BLYP predicts that NdAlGe in I41md has a formation energy of -0.65 eV per atom.

Experimentally, ScGdS3 (Pnma) has a = 7.036, b = 9.457, c = 6.383 Å (diffraction, on the paper's own axes). r²SCAN gives ScGdS3 in Pnma a lattice constant a of 7.066 Å, a lattice constant b of 9.537 Å and a lattice constant c of 6.427 Å.

In the lab, K2Se (Fm-3m) shows a = 7.692 Å (antifluorite). vdW-DF2 gives antifluorite dipotassium selenide in Fm-3m a lattice constant a of 7.795 Å.

RPBE predicts that TbPO4 in I41/amd (remark: the highest polar mode's) has a TO phonon at Γ of 988 cm⁻¹.

Experimentally, AgGaTe2 (I-42d) has a band gap of 1.32 eV (chalcopyrite, 298 K, direct). HSE06 predicts that chalcopyrite silver gallium ditelluride has a theoretical band gap of 1.19 eV.

Experiment gives GdB6 (Pm-3m) a = 4.114 Å (CaB6 type). optB88-vdW gives gadolinium hexaboride in Pm-3m a lattice constant a of 4.111 Å.

revPBE+D3 predicts that barium diazide in P2_1/m has a volume of 16.8 Å³ per atom.

r²SCAN+rVV10 predicts that uranium tetraboride in P4/mbm (remark: in its own antiferromagnetic order) has a magnetic moment of 0.00 μB per atom.

When CeAl2 (Fd-3m) is measured, the ordered moment is 0.63 μB (for Ce, average ordered moment, modulated structure). vdW-DF3-opt2 predicts that cerium dialuminide in Fd-3m has a spin moment of Ce of 0.76 μB.

When KF (Fm-3m) is measured, the formation enthalpy is -563 kJ/mol (298 K). LAK predicts that KF in Fm-3m has a formation energy of -3.03 eV per atom.

BEEF-vdW gives orthorhombic caesium lead bromide in Pnma a formation energy of -1.39 eV per atom.

r²SCAN predicts that L12-ordered IrMn3 has a cohesive energy of 4.57 eV per atom.

In the lab, NdVO4 (I41/amd) shows a highest zone-centre phonon of 871 cm⁻¹ (Raman). r²SCAN, harmonic predicts that zircon-type neodymium orthovanadate (remark: without LO-TO splitting) has a highest zone-center phonon of 898 cm⁻¹.

As measured, YbVO4 (I41/amd) has an optical gap of 3.79 eV (at an unstated temperature, by optical absorption, on a single crystal). r²SCAN gives zircon-type ytterbium vanadate a theoretical least direct gap of 0.97 eV.

In the lab, AlLiSi2O6 (C2/c) shows a = 9.466, b = 8.394, c = 5.22 Å (295 K, synchrotron powder XRD, on the paper's own axes). PBE+D3 predicts that AlLiSi2O6 in C2/c has a lattice constant a of 9.544 Å, a lattice constant b of 8.394 Å, a lattice constant c of 5.237 Å and a cell angle β of 110.49 degrees.

optB86b-vdW gives spinel mercury thiochromite a formation energy of -0.61 eV per atom.

Measurements on In5RhCe (P4/mmm) find an ordered moment of 0.59 μB (tetragonal HoCoGa5-type, single crystal, for Ce, neutron diffraction refinement). LAK gives In5RhCe in P4/mmm a spin moment of Ce of 1.03 μB.

HSE06+D3 gives 413 MAX phase Ti4AlN3 an elastic constant C33 of 449 GPa, an elastic constant C44 of 202 GPa and an elastic constant C66 of 183 GPa.

In the lab, Li2S (Fm-3m) shows a formation enthalpy of -447.27 kJ/mol (C1, 298.15 K). r²SCAN predicts that antifluorite dilithium sulfide has a formation energy of -1.51 eV per atom.

In experiments on In3La (Pm-3m), the Debye temperature is 168.5 K (calorimetric, from lattice specific heat above 20 K). r²SCAN predicts that In3La in Pm-3m has a longitudinal speed of sound of 3.56 km/s, a transverse speed of sound of 1.98 km/s and a Debye temperature of 218 K.

BLYP predicts that alpha-dibismuth trimolybdenum dodecaoxide (remark: it relaxed far from the starting structure) has a lattice constant a of 7.705 Å, a lattice constant b of 12.570 Å, a lattice constant c of 12.047 Å and a cell angle β of 108.02 degrees.

When InSc3 (P63/mmc) is measured, the net moment is 0.0338 μB/atom (extrapolated to 0 K, by magnetisation measurements). MS2 gives hexagonal InSc3 a magnetic moment of 0.40 μB per atom.

Experiment gives CaNb2O6 (Pbcn) a refractive index of 2.18 (fersmite, single crystal, greatest principal value). PBEsol predicts that calcium metaniobate in Pbcn (remark: of the electrons alone, at long wavelengths) has a refractive index of 2.18 and a birefringence of 0.136.

Experimentally, K2Mo3O10 (C2/c) has a volume of 16.02 Å³/atom (diffraction). B3LYP predicts that K2Mo3O10 in C2/c has a volume of 17.9 Å³ per atom.

r²SCAN+rVV10 predicts that BaGa2Ge2O8 in P21/c has a formation energy of -2.25 eV per atom.

HSE06+D3 predicts that tetragonal Na3PS4 in P-421c has a highest phonon at Γ with LO-TO splitting of 589 cm⁻¹.

Experimentally, NaFeO2 (R-3m) has a saturation moment per atom of 1.25 μB (in a saturating field, pulsed-field magnetization to 25 T). HSE06 predicts that β-sodium ferrite (remark: in its own antiferromagnetic order) has a magnetic moment of 0.00 μB per atom.

In experiments on In2Na2SiS6 (Cc), the band gap is 3.27 eV (monoclinic). HSE06 gives In2Na2SiS6 in Cc (on the r2SCAN structure) a theoretical band gap of 3.46 eV.

As measured, Nb3Ge (Pm-3n) has a volume of 17.25 Å³/atom (diffraction). optB88-vdW predicts that A15 Nb3Ge in Pm-3n has a volume of 17.1 Å³ per atom.

Experimentally, CaF2 (Fm-3m) has a shear modulus of 42.74 GPa (fluorite, 298 K, Hill average of single-crystal constants, pulse ultrasonic), a Young's modulus of 99 GPa (polycrystal), a Poisson's ratio of 0.284 (273.1 K, Hill average of single-crystal constants), a C11 of 164.2 GPa (298 K, adiabatic) and a C12 of 44 GPa (single crystal, 298 K, adiabatic). vdW-DF3-opt2 predicts that CaF2 in Fm-3m has an isotropic shear modulus of 42.0 GPa, an isotropic Young's modulus of 108 GPa, an isotropic Poisson's ratio of 0.289, an elastic constant C11 of 166 GPa, an elastic constant C12 of 45.7 GPa and an elastic constant C13 of 45.7 GPa.

Experiment gives AlAs (F-43m) a volume of 22.67 Å³/atom (diffraction). BLYP gives zincblende aluminium arsenide in F-43m a volume of 24.3 Å³ per atom.

Experiment gives YbCl2 (Pbca) a = 6.7, b = 13.18, c = 6.96 Å (diffraction, on the paper's own axes). r²SCAN-L predicts that YbCl2 in Pbca has a lattice constant a of 6.647 Å, a lattice constant b of 12.971 Å and a lattice constant c of 6.891 Å.